Calculations on rutile IrO2 with SevenNet-l3i5 (machine-learned potential) yield an atomic volume of 11.0 Å^3/atom. As measured, IrO2 (P42/mnm) has a volume of 10.68 Å³/atom (diffraction).